With PET-OMAD-S (machine-learned potential), we obtain for hexagonal zinc sulphide in P63mc a V/N of 19.2 Å³ per atom. In the lab, it shows a volume of 19.78 Å³/atom (16-layer polytype, diffraction). With r2SCAN-L, we obtain for cubic MgTi2O4 (-1% uniaxial deformation along [001]) a DOS within ~0.4 eV of EF of 0.620 states/eV per atom, a ΔE vs. the undeformed cell of 0.488 meV/atom and a tension-positive uniaxial stress of -1.375 GPa. Calculations on tetragonal Fe2Mn5CoAl4 in I4mm with GGA-PBEsol (remark: doubtful) yield a formation energy per atom of -0.16 eV atom⁻¹. Calculations on monoclinic TlNaTeBr4Cl2 in C2 with r²SCAN yield a harmonic mean of the directional hole effective masses of 1.109 m_e. Calculations on cubic perovskite RbVF3 with PBEsol+DMFT yield a theoretical band gap Eg of 4.17 eV. With HSE06, we obtain for YHfIrZn in F-43m a softest optical mode frequency at q = 0 (negative if unstable) of 45.89 1/cm. Calculations on cubic CsVN2 in Fd-3m with HSE06 (remark: without LO-TO splitting) yield an ω_max(Γ) of 1071 1/cm. With PET-OMat-S (machine-learned potential), we obtain for triclinic PdPtTe10 in P-1 a G_Hill of 13.02 GPa, a VRH Young's modulus of 34.98 GPa, a highest Gamma-point phonon wavenumber of the calculated cell of 159.8 1/cm, a polycrystalline Poisson's ratio ν (Hill average) of 0.344, a polycrystalline P-wave velocity of 2.736 km s⁻¹ and a transverse sound velocity vt of the polycrystalline aggregate of 1.335 km s⁻¹. Calculations on tetragonal MgZn2O3 in I-4m2 (-2.25% biaxial (110) strain at constant perpendicular cell length) with GGA-PBEsol yield a theoretical Eg (direct) of 1.449 eV. In experiments on MgZn2O3 (alloy, P63mc), the band gap is 3.99 eV (film, optical transmission). Calculations on SnSi3 in Cm (-1.5% biaxial strain in the (001) plane) with HSE06 yield a V/N of 22.8 Å³ per atom. Calculations on monoclinic bismuth(III) selenide in P21/m (-4.5% (100) biaxial strain) with r²SCAN yield a V/N of 30.9 Å³ per atom. Experimentally, unstrained Bi2Se3 (R-3m) has a volume of 28.38 Å³/atom (diffraction). Calculations on tetragonal TiCuAl6 in P4/mmm with HSE06 (remark: without LO-TO splitting) yield an ω_max(Γ) of 332 1/cm. With optB88-vdW, we obtain for zinc aluminate spinel in Fd-3m (-1% (110) biaxial strain) a V/N of 9.7 Å³ per atom. As measured, unstrained ZnAl2O4 (Fd-3m) has a volume of 9.44 Å³/atom (diffraction). Calculations on cubic PTO with GGA-PBEsol yield a V/N of 12.0 Å³ per atom. Experimentally, PbTiO3 (P4mm) has a volume of 12.68 Å³/atom (298 K, diffraction). Calculations on orthorhombic Ag3Bi in Pmmn with MACE-MPA-0 (machine-learned potential) yield a V/N of 21.5 Å³ per atom. With GGA-PBEsol, we obtain for trigonal Sn2GeSi9 in P3m1 a DOS within ~0.4 eV of EF of 0.134 states/eV per atom. With GW (G₀W₀@HSE06), we obtain for tetragonal K2CdSiO4 in I-4 a theoretical Eg (direct) of 5.972 eV. With rVV10, we obtain for Na2RuI6 in R-3 a V/N of 34.5 Å³ per atom. Calculations on orthorhombic FeCo2NiB2 in Fmm2 with rMS-RPBEl yield a DOS within ~0.4 eV of EF of 0.657 states/eV per atom, a DOS spin polarization near EF of -55.44 % and a maximum atom-resolved spin moment of 2.414 μB. With HSE06, we obtain for SrAuSb in P-6m2 (+0.8% uniaxial strain along [11-20]) a DOS within ~0.2 eV of EF of 0.090 states/eV per atom, a ΔE vs. the undeformed cell of 0.564 meV/atom and a tension-positive uniaxial stress of 0.833 GPa. With r²SCAN, we obtain for orthorhombic Ga3NSb2 in F222 a lattice constant a of 5.598 Å, a b of 5.599 Å, a cell parameter along the c axis of 16.80 Å, a crystal density of 5.886 g/cc, a mean nearest-neighbor separation of 2.366 Å and an average distance from N to its 4 nearest neighbors of 2.163 Å. With HSE06+D3(BJ), we obtain for orthorhombic ScInO2ClBr in Pmm2 a theoretical band gap Eg of 3.97 eV. Calculations on Ba2ZnF6 in P-3m1 with HSE06 yield a V/N of 14.7 Å³ per atom. With r2SCAN+SOC, we obtain for hexagonal FeGa2Al6 in P-62m a net spin moment of 0.04 Bohr magnetons per atom.